[hybrid DFT (HSE06)] YIn3N4 (yttrium indium nitride) (space group Cm): calculated minimum vertical gap between the valence and conduction bands = 1.41 eV, calculated band-gap energy (incl. SOC) = 1.34 eV, density = 6.31 g/cc, formation energy with respect to competing phases = 132 meV/atom
[DFT (r2SCAN)] Sc3ReO (scandium rhenium oxide) (space group Cmcm) (remark: the magnetic order is undecided): magnetic moment per atom = 0.0 μB/atom
[DFT (r2SCAN)] Ti3Sn7O20 (titanium tin oxide) (space group Cmmm): density = 6.18 g/cc, formation energy with respect to competing phases = 30 meV/atom, cohesive energy of the solid = 5.40 eV per atom
[a learned potential, in random cells that it relaxed and DFT didn't] Fe-Ni compound Fe7Ni2 (space group P-3m1): MLFF-predicted energy of ordering for MLFF-relaxed structures not relaxed in DFT = -10 meV/atom
[r2SCAN+rVV10] La-Ga-Al compound La3Ga3Al (space group C2/m): Ep,mid/Ep,max of the three principal plasma energies = 0.92, integrated solar absorptance A_sol of an optically flat surface = 44 %, visible light transmittance of a film 10 nm thick = 20 %, plasmonic quality factor −ε1/ε2 at 633 nm = 0.00, reflectance R at λ = 633 nm = 54 %, reflectivity difference ΔR between polarisations at λ = 633 nm = 4 points
[HSE06+D3] NaCuTe (space group P4/nmm): volume per atom = 21 A^3/atom [expt.: volume = 22.73 Å³/atom (diffraction)]
[r2SCAN+rVV10, with independent particles] KCu4As2 (potassium copper arsenide) (space group R-3m): extinction coefficient k of the film at 248 nm = 1.84, real part of the film's complex refractive index at 248 nm = 2.01
[DFT (r2SCAN)] Hf3C2N (space group Immm): volume per atom = 12 A^3/atom
[DFT (r2SCAN)] B2 TiCo (space group Pm-3m): magnetic moment per atom = 0.4 μB/atom
[r2SCAN with the coupling to phonons] La3ZrO (space group Pm-3m): Sommerfeld constant from r2SCAN with any spin-orbit coupling correction included = 20.43 mJ/(mol K²)
[DFT (r2SCAN)] HgCr2O4 (mercury chromite) (space group Fd-3m), (100) surface plane: vacuum work function = 5.1 eV
[Boltzmann equation in r2SCAN] CuBeGaSe3 (copper beryllium gallium selenide) (space group C222_1), temperature: 300: isotropic average of the lattice thermal conductivity tensor at 300 K (Boltzmann transport, r2SCAN meta-GGA) = 10.07 W/(m·K), smallest principal value of the lattice thermal conductivity tensor at 300 K calculated with the r²SCAN functional = 8.99 W/(m·K), lattice thermal conductivity anisotropy κ_max/κ_min at 300 K (r2SCAN) = 1.19, average frequency-normalised phonon broadening at 300 K at the r2SCAN level = 1.2 %, fraction of the phonon thermal conductivity carried by interband tunneling at 300 K (r2SCAN BTE) = 1.28 %
[hybrid DFT (HSE06)] V2O3(SeO4)2 (space group C2/c): calculated band-gap energy = 3.8 eV
[r2SCAN+rVV10] tolovkite (IrSbS) (space group P2_13): modulus of elasticity in shear = 99 GPa, Young's modulus of elasticity = 246 GPa
[r2SCAN, harmonic] Cd6MnO8 (cadmium manganese oxide) (space group Fm-3m): frequency of the lowest-lying optic mode at the Brillouin-zone centre (r²SCAN, imaginary taken as negative) = 64 1/cm, r2SCAN maximum zone-center phonon frequency without the nonanalytic correction = 546 1/cm, lowest r2SCAN phonon frequency at zone-boundary points q = G/2 (negative if imaginary) = 59 1/cm, r²SCAN minimum phonon frequency (negative if imaginary, otherwise set to 0) = 0 1/cm, maximum phonon energy ħω_max (r²SCAN) = 557 1/cm, r2SCAN phonon frequency averaged over all modes = 274 1/cm
[DFT (r2SCAN)] NaAl5Ti2O12 (space group Pbam): magnetic moment per atom = 0.0 μB/atom
[optB86b-vdW] Sc2Si (scandium silicide) (space group Pnma): volume per atom = 19 A^3/atom
[DFT (r2SCAN)] NpSb (space group P4/mmm): magnetic moment per atom = 2.2 μB/atom
[DFT (r2SCAN)] Y2AlTe (yttrium aluminum telluride) (space group Cmcm): volume per atom = 27 A^3/atom
[hybrid DFT (HSE06)] monoclinic lithium metatitanate: optical permittivity ε_opt = 4.06, frequency of the softest optical mode at the Brillouin-zone center = 74 1/cm, top of the phonon spectrum at Γ with the LO–TO correction applied = 794 1/cm
[r2SCAN+rVV10] CuZn2AlTe4 (copper zinc aluminum telluride) (space group I-42m): modulus of elasticity in shear = 26 GPa, Young's modulus of elasticity = 68 GPa
[DFT (r2SCAN)] Nb-V-Co compound Nb2VCo3 (space group P6_3/mmc), (20-21) surface plane: E_surf = 2.9 J/m²
[hybrid DFT (HSE06)] HfOS (hafnium oxysulfide) (space group P2_13): calculated minimum vertical gap between the valence and conduction bands = 4.78 eV, calculated band-gap energy (incl. SOC) = 3.88 eV
[r2SCAN+rVV10] Sr2CoO3 (space group Immm), (001) surface: vacuum work function = 1.6 eV
[DFT (r2SCAN)] In4Se3 (space group Pnnm), temperature: 600, carriers: electrons, doping: 19: n-type power factor anisotropy at 600 K (AMSET, best-axis peak over worst-axis value at the same doping) = 1.9, peak n-type ZT at 600 K with an assumed lattice thermal conductivity = 0.30, CBM deformation potential E_def = 2.5 eV, high-frequency dielectric constant used as input to AMSET = 13.0
[DFT (r2SCAN)] MgBe2P2 (magnesium beryllium phosphide) (space group P-3m1): magnetic moment per atom = 0.0 μB/atom
[rev-vdW-DF2] AuGaSe2 (gold gallium selenide) (space group I-42d): E_f = -0.3 eV per atom
[a thermal average over PBEsol's bands (fitted to HSE06's)] CdGeO3 ilmenite (space group R-3): valence-band conductivity effective mass based on HSE06 bands = 2.932 m₀
[DFT (r2SCAN)] anduoite (ruthenium diarsenide): electronic contribution to the dielectric constant from r2SCAN = 19.31
[Boltzmann equation in the hybrid HSE06] Mg(OH)F (magnesium hydroxyfluoride) (space group Pnma): relative coherence contribution to the lattice thermal conductivity at 300 K (BTE, HSE06) = 7.46 %, ratio of largest to smallest principal lattice thermal conductivity at 300 K from the phonon Boltzmann equation at the HSE06 level = 2.08, lowest directional lattice thermal conductivity at 300 K from the Boltzmann transport equation with HSE06 = 6.19 W/(m·K), mean relative phonon linewidth at 300 K (BTE, HSE06) = 5.39 %, HSE06-BTE ⟨κl⟩ at 300 K = 8.80 W/(m·K), average lattice thermal conductivity at 300 K for a grain size of 20 nm (HSE06) = 5.01 W/(m·K)
[hybrid DFT (HSE06)] CaH2P2O7 (calcium acid pyrophosphate) (space group C2/c): calculated band-gap energy = 7.8 eV
[Boltzmann equation in r2SCAN] ZnBe2Se3 (space group Imm2), temperature: 300: isotropic average of the lattice thermal conductivity tensor at 300 K (Boltzmann transport, r2SCAN meta-GGA) = 23.75 W/(m·K), lattice thermal conductivity along the least conductive direction at 300 K (BTE, r2SCAN) = 19.98 W/(m·K), κph anisotropy ratio (max/min, 300 K, r2SCAN-BTE) = 1.44, average frequency-normalised phonon broadening at 300 K at the r2SCAN level = 0.5 %